1. rhombohedral MoSc6O12 [R-3, no. 148]: a learned potential, Reuss's bound at 300 K, on a structure that the potential relaxed and DFT didn't Reuss bulk modulus at 300 K by a learned potential 178.1 GPa
2. monoclinic Al2Si2O7 [C2/c, no. 15]: a learned potential, Reuss's bound at 300 K, on a structure that the potential relaxed and DFT didn't Reuss bulk modulus at 300 K by a learned potential 138.7 GPa
3. Co3Be2B [Cmmm]: a learned potential, Reuss's bound at 300 K, on a structure that the potential relaxed and DFT didn't Reuss bulk modulus at 300 K by a learned potential 214.0 GPa
4. orthorhombic Ti3SiO [Cmcm, no. 63]: a learned potential, Reuss's bound at 300 K, on a structure that the potential relaxed and DFT didn't Reuss bulk modulus at 300 K by a learned potential 171.2 GPa
5. trigonal silicon dioxide [P3_121, no. 152]: a learned potential, Reuss's bound at 300 K, on a structure that the potential relaxed and DFT didn't Reuss bulk modulus at 300 K by a learned potential 40.4 GPa [measured: SiO2 (amorphous): bulk modulus = 38 GPa (293 K)]
6. tetragonal Zr4HfC5 [I4/m, no. 87]: a learned potential, Reuss's bound at 300 K, on a structure that the potential relaxed and DFT didn't Reuss bulk modulus at 300 K by a learned potential 235.0 GPa
7. monoclinic VNdO3 [P2_1/m, no. 11]: a learned potential, Reuss's bound at 300 K, on a structure that the potential relaxed and DFT didn't Reuss bulk modulus at 300 K by a learned potential 187.3 GPa
8. rhombohedral TiSc3LaS8 [R-3m, no. 166]: a learned potential, Reuss's bound at 300 K, on a structure that the potential relaxed and DFT didn't Reuss bulk modulus at 300 K by a learned potential 53.2 GPa
9. tetragonal Al2Ag4Y [I4/mmm, no. 139]: a learned potential, Reuss's bound at 300 K, on a structure that the potential relaxed and DFT didn't Reuss bulk modulus at 300 K by a learned potential 95.6 GPa
10. tetragonal Sn2ZnMgAs4 [I-4, no. 82]: a learned potential, Reuss's bound at 300 K, on a structure that the potential relaxed and DFT didn't Reuss bulk modulus at 300 K by a learned potential 59.8 GPa
11. geikielite (magnesium metatitanate): a learned potential, Reuss's bound at 300 K, on a structure that the potential relaxed and DFT didn't Reuss bulk modulus at 300 K by a learned potential 172.4 GPa [measured: bulk modulus = 161 GPa (single crystal, high-pressure single-crystal X-ray diffraction)]
12. trigonal niobium subcarbide [P-3m1, no. 164]: a learned potential, Reuss's bound at 300 K, on a structure that the potential relaxed and DFT didn't Reuss bulk modulus at 300 K by a learned potential 232.7 GPa
13. tetragonal Zr4HfC4 [I4/m, no. 87]: a learned potential, Reuss's bound at 300 K, on a structure that the potential relaxed and DFT didn't Reuss bulk modulus at 300 K by a learned potential 192.3 GPa